Within r²SCAN, Ag<sub>2</sub>CdSiSe<sub>3</sub>S [Cm] is found to have an incompressibility of 55 GPa.
Within r2SCAN+rVV10, potassium tetrathiomolybdate(VI) [Pnma] is found to have a net spin moment of 0.0 μ_B/atom.
PbZrO4 [I41/a] was studied in r²SCAN, where its computed energy gap equals 2.0 eV.
LaRhIn [P-62m] was studied in r²SCAN, where its volume per atom equals 23 Å³ per atom.
NaCd2InTe4 [I-42m] was studied in r2SCAN+rVV10, where its modulus of rigidity equals 9 GPa and its elastic modulus equals 24 GPa.
GdNiSi<sub>2</sub> [Cmcm] was studied in r²SCAN, where its largest atom-resolved magnetic moment equals 7.08 Bohr magnetons, its magnetization equals 0.00 T, its absolute spin polarisation at the Fermi level equals 0.00 % and its E(lowest non-FM order) − E(FM) equals -7 meV per magnetic atom.
ZnGaON [Pmc21] was studied in r²SCAN, where its net spin moment equals 0.0 μ_B/atom.
The (01-12) surface plane of Ca<sub>5</sub>Y<sub>3</sub>Se<sub>8</sub> [R-3m] was studied in r2SCAN+rVV10, where its surface energy per unit area equals 0.6 J m⁻².
perovskite lanthanum vanadium trioxide [Pnma] was studied in r²SCAN, where its modulus of rigidity equals 73.3 GPa and its elastic modulus equals 194 GPa.
Within HSE, AgZn<sub>2</sub>GaS<sub>4</sub> [I-42m] is found to have a computed E<sub>g</sub>^dir of 2.77 eV.
Within r²SCAN, Ba5Ru2O9(O2) [C2/c] is found to have a ΔH<sub>f</sub> of -2.3 eV atom⁻¹.
Within r²SCAN, the (103) surface plane of MgZnSi<sub>2</sub>P<sub>4</sub> [I-4] (remark: may be polar) is found to have a surface energy per unit area of 1.0 J m⁻².
The (331) surface plane of Heusler Co<sub>2</sub>MnSi was studied in r²SCAN, where its surface energy per unit area equals 2.6 J m⁻².
In experiments on Ca(N3)2 (Fddd), the formation enthalpy is 3.5 kcal/mol, or 0.0217 eV/atom (298 K). calcium diazide [Fddd] was studied in the RPA on formation and cohesion (on r2SCAN's orbitals), where its RPA cohesive energy equals 4.31 eV atom⁻¹ and its RPA-calculated E<sub>form</sub> equals 0.00 eV atom⁻¹.
Within GGA-PBEsol, dichromium carbide [Pbcn] is found to have a modulus of rigidity of 151 GPa and an elastic modulus of 389 GPa.
Within r²SCAN, the (1-10) surface of CaAsP2 [P-1] is found to have a vacuum work function of 4.9 eV.
Within r²SCAN, the (110) surface plane of CaPtGe [P2<sub>1</sub>3] is found to have a surface energy per unit area of 1.0 J m⁻².
As measured, Zr2Ga (I4/mcm) has a formation enthalpy of -160 kJ/mol (give or take 0.022, by direct synthesis calorimetry). Zr<sub>2</sub>Ga [I4/mcm] was studied in r²SCAN, where its ΔH<sub>f</sub> equals -0.5 eV atom⁻¹.
Within r²SCAN, the (551) surface plane of Li<sub>6</sub>O(PO<sub>4</sub>)Br [F-43m] is found to have a surface energy per unit area of 0.7 J m⁻².
Within r²SCAN, Pr<sub>4</sub>CuS<sub>3</sub> [I4/mmm] is found to have a crystallographic density D<sub>x</sub> of 6.00 g/cm^3, an energy above the lowest-energy combination of other phases of 17 meV per atom and an electronic DOS g(E<sub>F</sub>) of 0.65 per eV per atom.
Within r²SCAN, ordered Mn<sub>5</sub>Ge<sub>1.5</sub>Si<sub>1.5</sub> [P-62m] is found to have a volume per atom of 13 Å³ per atom.
orthorhombic Sr2Ge [Pnma] was studied in G₀W₀@r2SCAN, before the exciton, where its computed G₀W₀ quasiparticle gap (excitonic effects neglected) equals 0.94 eV.
Bi<sub>4</sub>GeTe<sub>7</sub> [P-3m1] was studied in r2SCAN+rVV10, where its incompressibility equals 32 GPa.
Within r²SCAN, sodium orthothioborate [C2/c] is found to have a net spin moment of 0.0 μ_B/atom.